First-principles data

| formula | space group | case | observed | functional | remark | result |
|---|---|---|---|---|---|---|
| La₆LuSe₈ | Fm3̄m | - | - | DFT (PBEsol) | - | density ρ 6.365 g/cm^3; average distance from each atom to its closest neighbor 2.920 Å; lattice parameter along the a axis 11.96 Å; mean Lu-site bond distance (CN = 6) 2.840 Å |
| BaYNaTe₃ | Cmcm | on the lattice of BaYAgTe3 | - | DFT (PBEsol) | - | average distance from each atom to its closest neighbor 2.965 Å; mean Na-site bond distance (CN = 4) 2.837 Å |
| CCl₃F₃Si | C2/m | +2.4% uniaxial strain along [100], other dimensions held | - | r2SCAN+D3(BJ)-ATM | doubtful | hole effective mass (harmonic mean over directions) 2.781 m_0 |
| ScAlCl6 | - | sheet | - | DFT (PBEsol) | - | E_vac − E_CBM 4.2 eV |
| ordered LaNiSn₀.₅Si₀.₅As | P4mm | - | - | rev-vdW-DF2 | - | density of states N(E) averaged over approximately EF ± 0.2 eV 0.617 states/eV per atom |
| AuTaF₆ | R3̄ | - | - | PBE0 | - | computed electronic band gap 4.4 eV |
| In₂CoSn | P6₃/mmc | - | - | MS-PBEl | - | density of states N(E) averaged over approximately EF ± 0.2 eV 0.513 states/eV per atom; near-EF spin polarization -0.82 %; maximum site-projected spin moment 1.054 μ_B |
| AgCuIn₂S₄ | I4̄2m | - | - | r2SCAN meta-GGA | - | volume per atom 23 Å3/atom |
| YCoAlGa | Cmc2₁ | - | - | r2SCAN meta-GGA | - | K0 98 GPa |
| W₂CoPt₂Ni | P4mm | on the lattice of Fe2CoPt2Ni | - | HSE06 hybrid DFT | - | computed electronic band gap 0.0 eV |
| CdSnBi₂ | Fm3̄m | at 3 GPa | - | HSEsol | - | density of states N(E) averaged over approximately EF ± 0.2 eV 0.500 states/eV per atom; Fermi velocity averaged over the Fermi surface 9.880 10⁵ m/s |
| ordered Ga₀.₂Al₀.₈P₀.₂Sb₀.₈ | R3m | - | - | MACE-MPA-0 (machine-learned potential) | - | ΔHf -0.2 eV/atom |
| Hf4SnC2As | P-6m2 | - | - | MACE-MPA-0 (machine-learned potential) | - | volume per atom 17 Å3/atom |
| Co₂Au₂In₃Sn | Pmm2 | - | - | DFT (PBEsol) | - | density ρ 11.11 g/cm^3; average distance from each atom to its closest neighbor 2.611 Å; lattice parameter along the a axis 3.516 Å; b-axis lattice constant 4.027 Å; c-axis lattice parameter 10.29 Å; mean Co-site bond distance (CN = 9) 2.639 Å |
| palladium sulfide | P6₃/mmc | - | PdS (tetragonal PdS, P42/m): highest zone-centre phonon 400.1 cm⁻¹ (ceramic, 10 K, Raman scattering) | r2SCAN meta-GGA | without LO-TO splitting | highest-frequency Γ mode without LO–TO splitting 215 1/cm |
| AlGa₄NP₄ | P1 | -0.8% biaxial strain in the (001) plane | - | GLLB-SC | - | computed smallest valence-to-conduction band gap at the same k-point 2.888 eV |
| As₅P₃ | P1 | P1 order with 42% unlike pairs | - | HSE06+D3(BJ) | - | computed smallest valence-to-conduction band gap at the same k-point 0.335 eV |
| Li₃RhO₄ | I4/mmm | - | - | DFT (PBEsol) | - | volume per atom 10 Å3/atom |
| PtAgF₆ | R3̄ | +2% uniaxial strain along [1-100] | - | r2SCAN meta-GGA | - | volume per atom 14 Å3/atom |
| CoMn₇ | Fm3̄m | - | - | HSE06 hybrid DFT | not the ground state; doubtful | computed electronic band gap 0.0 eV |
| SrCaNI | R3̄m | - | - | DFT (PBEsol) | - | volume per atom 24 Å3/atom |
| Se₃Te₂ | Cc | +3.6% biaxial strain in the (001) plane, other dimensions held | Te0.4Se0.6 (alloy, P3121): band gap 1.25 eV (film, transmittance and reflectance) | HSE06+D3(BJ) | - | computed smallest valence-to-conduction band gap at the same k-point 1.778 eV |
| AuIn₃As₂S₂ | P4̄m2 | - | - | BEEF-vdW | - | wavenumber of the lowest-lying optical phonon at the Brillouin zone centre (negative if imaginary) -32.81 1/cm |
| zinc molybdate | I4₁/a | - | - | PET-MAD-S 1.6 (machine-learned potential) | - | wavenumber of the lowest-lying optical phonon at the Brillouin zone centre (negative if imaginary) -42.07 1/cm |